ordered SrTe₀.₅Se₀.₅ (space group R3̄m, rhombohedral)
functional: QSGW with the vertex
Eg (QSGW with vertex corrections): 3.46 eV
minimum vertical gap Eg,dir at the vertex-corrected QSGW level: 4.17 eV

Zr8O2N3 (space group C2/m), (100) surface
functional: r2SCAN
surface energy σ: 1.83 J/m2

Tl2O (space group P63/mmc)
functional: r²SCAN+rVV10
rigidity modulus: 14 GPa
Young's modulus: 36 GPa

AlNiPt₂(111) surface (space group P4/mmm, tetragonal)
functional: r2SCAN
remark: on (111), O next to Al, H to Pt
r2SCAN activation energy for dissociation of adsorbed H₂O: 0.35 eV
H₂O dissociation TS energy (r2SCAN): -0.27 eV

AlO₃Y (space group Ia3̄, cubic)
functional: r²SCAN+U, at the ground state's structure
estimated energy separation from the Ce³⁺ 5d state to the conduction band minimum: 0.11 eV

AlAu₂MgTh (space group P4/nmm, tetragonal)
functional: r2SCAN
mass density: 10.55 g cm⁻³
formation energy with respect to competing phases: 49 meV atom⁻¹
cohesive energy per atom: 4.26 eV/atom
electronic DOS g(EF): 0.68 per eV per atom

CoRuP2 (space group P21/m)
functional: r2SCAN
net magnetization: 0.00 μB per atom

Li2CdGeO4 (space group Pmn21)
functional: HSE06
heat of formation: -1.83 eV/atom

F₈PdPt(101̄) surface (space group C2, monoclinic)
functional: r²SCAN+rVV10
surface energy σ: 0.71 J/m2

AgAlCu(110) surface (space group P4/nmm, tetragonal)
functional: r2SCAN
surface energy σ: 1.04 J/m2

GaSiTe₂Zr₂(001) surface (space group P4̄m2, tetragonal)
functional: r2SCAN
surface energy σ: 0.07 J/m2

O₄₈PtSi₂₃ (space group Cmmm, orthorhombic)
functional: r²SCAN0
calculated band gap Eg: 6.39 eV

BaYHO2 (space group Imma)
functional: r2SCAN
rigidity modulus: 43 GPa
Young's modulus: 110 GPa

Ba₃HgNa₂Po₂Te₂ (space group R3̄m, rhombohedral)
functional: r²SCAN+rVV10
mass density: 5.90 g cm⁻³
formation energy with respect to competing phases: 37 meV atom⁻¹
cohesive energy per atom: 3.42 eV/atom

PbTa₁₃W₆ (space group I4/mmm, tetragonal)
functional: PBEsol
net magnetization: 0.00 μB per atom

Nb3Hg2B4 (space group P-3m1)
functional: r2SCAN
mass density: 10.29 g cm⁻³
formation energy with respect to competing phases: 136 meV atom⁻¹
cohesive energy per atom: 5.51 eV/atom
electronic DOS g(EF): 0.41 per eV per atom

B₄Cr₅(071) surface (space group Immm, orthorhombic)
functional: r2SCAN
surface energy σ: 2.94 J/m2

AlBaNdSe₅Sr (space group Fmmm, orthorhombic)
functional: r2SCAN
rigidity modulus: 31 GPa
Young's modulus: 77 GPa

Ca5Zn7Mo6O30 (space group P1)
functional: HSE06
calculated band gap Eg: 2.96 eV

As₂Cu₃La (space group P3̄m1, trigonal)
functional: r2SCAN
mass density: 7.63 g cm⁻³
formation energy with respect to competing phases: 65 meV atom⁻¹
cohesive energy per atom: 4.16 eV/atom
electronic DOS g(EF): 0.03 per eV per atom

C₂LaN₄Na (space group I422, tetragonal)
functional: r²SCAN+U, at the ground state's structure
estimated energy separation from the Ce³⁺ 5d state to the conduction band minimum: 0.39 eV

H₈Mn₃O₁₂Pt (space group P1̄, triclinic)
functional: r²SCAN+rVV10
rigidity modulus: 67 GPa
Young's modulus: 167 GPa

Mg₂Ni₃P (space group R3̄m, rhombohedral)
functional: r2SCAN
heat of formation: -0.48 eV/atom

Sr2Pa2O7 (space group Fd-3m), interstitial He
functional: SCAN
remark: in a cell of 22 atoms
He binding energy (one added atom): -0.66 eV
excess volume of the cell with one added He atom over the pristine cell: 2.4 Å³

S₂₈Ti₁₅ (space group R32, rhombohedral)
functional: r²SCAN+rVV10
maximum on-site magnetic moment: 0.16 μB
μ_0M_s: 0.00 T
Fermi-level spin polarization magnitude: 3 %
energetic preference for ferromagnetism over the lowest-lying alternative ordering: 4 meV per magnetic atom

Ga4AlN5 (space group I-4)
functional: HSE06
calculated lowest direct bandgap: 3.54 eV
calculated Eg^SOC: 3.53 eV
expt.: Al0.2Ga0.8N (alloy, P63mc): optical gap = 3.88 eV (film, n-type, on sapphire, from transmission cut-off near 320 nm, nominal composition, optical transmission), band gap = 3.81 eV (film, photoluminescence peak)

CoHo₃I₃(001) surface (space group P2₁/m, monoclinic)
functional: r2SCAN
remark: on (001), next to Ho
Ea(H₂(g) dissociative adsorption, r2SCAN): 0.69 eV

Ni3Ga2GeO8 (space group P213)
functional: r²SCAN+U
remark: the magnetic order is undecided
maximum on-site magnetic moment: 1.68 μB
μ_0M_s: 0.00 T
energetic preference for ferromagnetism over the lowest-lying alternative ordering: -2 meV per magnetic atom

AgO₆Ta₂ (space group Pbcn, orthorhombic)
functional: HSE06
calculated lowest direct bandgap: 2.34 eV

Ag₃Al₂O₉Si₂ (space group I4₁/amd, tetragonal)
functional: r2SCAN
net magnetization: 0.00 μB per atom

TiSi10P12 (space group P3m1)
functional: r2SCAN
mass density: 2.41 g cm⁻³
formation energy with respect to competing phases: 27 meV atom⁻¹
cohesive energy per atom: 4.26 eV/atom

As₂CsGe₂Rh₂Ru₂Sr (space group P4̄m2, tetragonal)
functional: r2SCAN
bulk modulus B0: 63 GPa